Simulation summary

trigonal Ba3Al3Ge2SbO14 [P321, no. 150], same cell size and shape as Ba3Ga3Ge2SbO14 | DD-r2SCANH+SOC | theoretical band gap: 7.04 eV
monoclinic Bi2Te2Se [C2/m, no. 12] | SCAN+rVV10 | theoretical band gap: 0.22 eV; vs experiment: Bi2Te2Se (R-3m): band gap 0.3 eV
cubic Sc5AgSe8 [F-43m, no. 216] | HSE06 | theoretical band gap: 2.14 eV
rhombohedral NaLi2Sb [R3m, no. 160] | B3PW91 | theoretical band gap: 1.54 eV
orthorhombic lanthanum tantalate [Cmc21, no. 36], biaxial ε∥ = -1.2%, (010) plane | RS-DDH+SOC | theoretical band gap: 5.41 eV
tetragonal Sr2SeS [P4/mmm, no. 123] | OFR2 | theoretical band gap: 2.42 eV
tetragonal Cd2SnGeP4 [I-4, no. 82] | MS-B86bl | theoretical band gap: 0.94 eV
orthorhombic InGa3PSb2As [Pmm2, no. 25], [001] axis strained uniaxially by -2% | M06-SX | theoretical band gap: 0.63 eV
cubic TiRhSb [F-43m, no. 216], same cell size and shape as TiRhBi | vdW-DF | theoretical band gap: 0.69 eV
TiMoRu3Co3 [P4mm] | HSE06 | theoretical band gap: 0.00 eV
tetragonal aluminum monoxycarbide [I-42d, no. 122], +2% uniaxial deformation along [100], cell otherwise fixed | HSE06 | theoretical band gap: 2.86 eV
Mg2MnHgTe4 [P3m1], on the lattice of Mg2CdHgTe4 | r2SCAN+rVV10 | theoretical band gap: 0.76 eV
trigonal InAl2N3 [P-3m1, no. 164] | ωB97X | theoretical band gap: 8.67 eV
YGaO3 [R-3c] | HISS | theoretical band gap: 7.25 eV
tetragonal Ga4SnSb2Te [I-42m, no. 121], at 2 GPa | HSE06 | theoretical band gap: 0.94 eV
V2O5 [P-1], +2% uniaxial strain along [100], other dimensions held | HSE06+D3(BJ) | theoretical band gap: 3.59 eV; vs experiment: unstrained V2O5 (orthorhombic layered (Pmmn)): optical gap 2.3 eV (single crystal, 300 K, transmission EELS)
trigonal Cd5Hg3S8 [P3m1, no. 156], biaxial ε∥ = -3%, (0001) plane | r2SCAN50 | theoretical band gap: 3.63 eV
orthorhombic NaInH4 [Cmcm, no. 63] | GAM (remark: doubtful: it relaxed to a cell whose proportions differ from the given one's by over 8%) | theoretical band gap: 4.33 eV
Na3InP2 [Ibam] | r2SCAN+D4+SOC | theoretical band gap: 1.36 eV; vs experiment: Na3InP2 (P21/c): band gap 1.37 eV (powder, UV-Vis reflectance)
triclinic RbLi2BiBr3Cl3 [P1, no. 1], biaxial ε∥ = -1%, (100) plane | GW (G0W0 from r2SCAN) | theoretical band gap: 5.72 eV
rhombohedral KTlPb2Br6 [R3, no. 146] | rSCAN | theoretical band gap: 2.80 eV
monoclinic ZnCd3STe3 [Cm, no. 8] | HSEsol+SOC | theoretical band gap: 1.36 eV
rhombohedral Cs3Na3P2 [R-3m, no. 166] | SCAN | theoretical band gap: 0.66 eV
rhombohedral Nb2V3Fe [R-3m, no. 166], biaxial ε∥ = +3%, (0001) plane | HSE06 | theoretical band gap: 0.00 eV